Simulation summary

GGA-PBEsol predicts that Ni2GeSi [Pmn21] has an a-axis lattice constant of 3.393 Å, a unit-cell parameter b of 5.234 Å, a lattice parameter c of 5.614 Å, a mass density of 7.265 g/cm^3, a ⟨dNN⟩ of 2.295 Å and a shortest Ni–neighbor distance in the first coordination shell of 2.256 Å.
PBE+D3(BJ) predicts that MgZnO2 [Pmn21] (+2% uniaxial strain along [010]) has a me* of 0.28 m_0.
LDA gives AsGa2AlSb4 [P-4m2] an electronic density of states at the Fermi level N(EF) of 0.149 states/eV per atom.
CHGNet 0.3.0 (machine-learned potential) predicts that zirconium titanate [I-4m2] (uniaxially strained by +3% along [001]) has a lowest ω_opt(Γ) (< 0 if imaginary) of -169.9 cm-1.
optB86b-vdW gives GaIn2N2As [P3m1] a N(E) within ~0.2 eV of EF of 0.097 states/eV per atom.
SevenNet-0 (machine-learned potential) predicts that Ge2Sb2Te5 [Cm] (+1.2% uniaxial strain along [010]) has a volume of 33 Å^3/atom.
GGA-PBEsol gives cobalt monoaluminide [R-3m] (uniaxially strained by -0.75% along [11-20]) a volume of 12 Å^3/atom.
r²SCAN gives In2GaAlO6 [P-6m2] ((0001) plane strained biaxially by -2.25%, remaining dimensions unchanged) a me* of 0.28 m_0.
SevenNet-0 (machine-learned potential) gives AlCu [Pm-3m] (starting from the CsCl-type structure) a volume of 13 Å^3/atom. Experimentally, AlCu (C2/m) has a volume of 14.03 Å³/atom (diffraction).
PET-OMat-S (machine-learned potential) predicts that HfZr2TiN4 [Pmm2] (uniaxially strained by -1% along [100]) has a volume of 11 Å^3/atom.
GGA-PBE predicts that HgInGaTe4 [I-4] (+2.25% biaxial strain parallel to (001)) (remark: without LO-TO splitting) has a highest-frequency Γ mode without LO–TO splitting of 194 cm-1.
r²SCAN predicts that PbMgSe2 [R-3m] (at a pressure of 1 GPa) has a me* of 0.27 m_0.
r2SCAN+D3(BJ) gives BiI [Fm-3m] a volume of 37 Å^3/atom. In the lab, BiI (C2/m) shows a volume of 39.78 Å³/atom (diffraction).
MACE-MPA-0 (machine-learned potential) gives dimagnesium iron hexahydride [Fm-3m] an E_f of -0.4 eV atom⁻¹. Experimentally, it has a formation enthalpy of -232.2 kJ/mol.
GGA-PBE predicts that Ru3Ga [P63/mmc] has a spin polarisation in the vicinity of the Fermi level of 15.15 % and a maximum local spin moment of 0.243 μ_B.
PW91 predicts that rhombohedral barium metatitanate [R3m] (uniaxially strained by -3% along [0001]) has a theoretical minimum direct energy gap of 2.194 eV. Experiment gives unstrained BaTiO3 (tetragonal, P4mm) a smallest direct gap of 3.05 eV (single crystal, 298 K, from k^2 extrapolation, optical absorption edge).